DFT results

| Formula | Space group | measured | Functional | Average volume per atom [Å3/atom] |
|---|---|---|---|---|
| rutile manganese dioxide | - | volume = 9.26 Å³/atom (diffraction) | MACE-MPA-0 (machine-learned potential) | 9.8 |
| orthorhombic LaSc6AlN8 | Pmm2 | - | MACE-MPA-0 (machine-learned potential) | 12.1 |